Calculated properties

Tl2CuNbSe4 (C2)
functional: DFT (r2SCAN)
mean electron effective mass: 0.99 electron masses

Lu2Y3Si3 (P63/mcm)
functional: DFT (r2SCAN)
formation energy: -0.8 eV per atom

CsBiF4 (Pnma)
functional: HSE06 with spin-orbit coupling
valley splitting of the valence edge in HSE06: 0.000 meV

NaBaBr3 (Cmcm)
functional: Boltzmann equation in r2SCAN
mean lattice thermal conductivity in r2SCAN at 300 K: 0.66 W/(m K)

SrZn2Sb2 (P-3m1)
functional: GLLB-SC
calculated band gap in GLLB-SC: 0.00 eV
expt.: band gap 0.27 eV (polycrystal, thermal gap from the Seebeck maximum)

Tl2CdSe2 (Pmc21)
functional: r2SCAN+rVV10
net magnetic moment: 0.0 μB per atom

Sr4NiAu (P21/c)
functional: DFT (r2SCAN)
density: 4.47 g/cm³
energy above competing phases: 44 meV/atom
cohesive energy: 2.81 eV/atom
states at Fermi level: 0.69 per eV per atom

TlGe3TeI5 (P21/m)
functional: hybrid DFT (HSE06)
calculated least direct gap: 2.12 eV

FePS (P21/c)
functional: DFT (r2SCAN)
volume: 13 Å³ per atom

RhReAs2Te2 (Pc)
functional: r2SCAN+rVV10
formation energy: -0.4 eV per atom

Na2Hg3SnBi4 (Cm)
functional: DFT (r2SCAN)
formation energy: -0.1 eV per atom

LiSnN (P63mc)
functional: hybrid DFT (HSE06)
calculated band gap: 1.4 eV